Sr3MgPtO6 (R-3c): calculated and measured properties

Lattice constant c. Calculations give 11.01 Å with LDA and 11.23 Å with PBE. Experiment gives 11.111 Å (293 K, diffraction) and 11.117 Å (K4CdCl6 type, powder, X-ray Rietveld refinement).

Lattice constant a. Calculations give 9.729 Å with PBE and 9.477 Å with LDA. Experiment gives 9.648 Å (K4CdCl6 type, powder, X-ray Rietveld refinement) and 9.643 Å (293 K, diffraction).

Volume. Calculations give 12.98 Å³/atom with LDA, 13.54 Å³/atom with r2SCAN, 13.96 Å³/atom with MACE-MPA-0 (machine-learned potential), 13.95 Å³/atom with PET-OMat-S (machine-learned potential), 13.55 Å³/atom with PET-MAD-S 1.6 (machine-learned potential) and 13.95 Å³/atom with PBE. Measurements give 13.56 Å³/atom (293 K, diffraction).